First-principles data

Formula  Symmetry  observed  Method  Birefringence  Refractive index
AgCu2TaS4  No. 111  -  r2SCANh, of the electrons alone, at long wavelengths  0.101  2.226
2H-CuAlO2  -  -  r2SCAN0, of the electrons alone, at long wavelengths  0.269  2.090
ZnInAsTe  No. 160  -  HSEsol, of the electrons alone, at long wavelengths  0.036  3.083
Zn3MnS4  I-42m  -  HSE06, on the structure from r2SCAN+rVV10, of the electrons alone, at long wavelengths  0.000  2.262
ScInSe2  No. 166  -  r2SCAN, of the electrons alone, at long wavelengths  0.335  3.283
kesterite Cu2ZnSiTe4  -  -  r2SCAN, of the electrons alone, at long wavelengths  0.007  3.313
Sc2GeTe4  R-3m  -  r2SCANh, of the electrons alone, at long wavelengths  0.970  3.511
LiSiBO4  No. 82  -  HSE06, of the electrons alone, at long wavelengths  0.009  1.600
BiCuTe2  No. 62  -  r2SCAN, of the electrons alone, at long wavelengths  0.634  4.419
BiScO4  No. 13  -  r2SCANh, of the electrons alone, at long wavelengths  0.138  2.213
Al2SeS2  I41md  -  r2SCAN, of the electrons alone, at long wavelengths  0.044  2.100
Nd3Ga5SiO14  No. 143  -  r2SCAN, of the electrons alone, at long wavelengths  0.016  1.925
antifluorite Mg2Ge  No. 225  refractive index 3.9 (at 550 nm, approximate value)  HSE06, of the electrons alone, at long wavelengths  0.000  3.676
LaO(O2)  No. 63  -  PBEsol, on the structure from r2SCAN, of the electrons alone, at long wavelengths  1.150  2.921
BaAu2SiSe4  I222  -  r2SCAN, of the electrons alone, at long wavelengths  0.296  2.613
Ba4PtO6  No. 167  -  r2SCAN0, of the electrons alone, at long wavelengths  0.043  2.019
beta-Li2SO4  -  size of the birefringence 0.01 (at 589 nm), refractive index 1.465 (at 589 nm, sodium D line)  HSE06, of the electrons alone, at long wavelengths  0.009  1.461
La2Si3O9  P-1  -  r2SCAN0, of the electrons alone, at long wavelengths  0.098  1.624
Mg2HgZn2Se5  I-4m2  -  r2SCANh, of the electrons alone, at long wavelengths  0.073  2.396
defect chalcopyrite ZnGa2Te4  -  -  HSEsol, of the electrons alone, at long wavelengths  0.025  2.944
MgSn2O5  Cmcm  -  r2SCANh, of the electrons alone, at long wavelengths  0.034  1.833
Ca6SnO8  Fm-3m  -  r2SCANh, of the electrons alone, at long wavelengths  0.000  1.795
KCu2TaSe4  Ama2  -  r2SCAN, of the electrons alone, at long wavelengths  0.196  2.360
ZrNF  No. 14  -  r2SCAN, of the electrons alone, at long wavelengths  0.673  2.362
Zn5SeS4  No. 119  -  r2SCANh, of the electrons alone, at long wavelengths  0.001  2.311
YInTe3  R3m  -  r2SCAN, of the electrons alone, at long wavelengths  0.132  3.335
chalcopyrite LiInSe2  -  LiInSe2 (Pna21): refractive index 2.5228 (single crystal, at 500 nm, least principal value, as-grown crystal, n_X)  r2SCAN, of the electrons alone, at long wavelengths  0.071  2.317
Ba5Dy8Zn4O21  No. 87  -  PBE0, of the electrons alone, at long wavelengths  0.003  1.990
CdIn2Se4  No. 121  -  r2SCAN, of the electrons alone, at long wavelengths  0.042  2.608
X2-Y2SiO5  No. 15  refractive index 1.785 (single crystal, at 633 nm, printed as n_xy)  HSE06, of the electrons alone, at long wavelengths  0.022  1.775
beta-FeMoO4  -  -  PBEsol+U, on the structure from r2SCAN+U, of the electrons alone, at long wavelengths  0.107  2.096
Ba2In2O5  No. 46  -  r2SCANh, of the electrons alone, at long wavelengths  0.074  1.978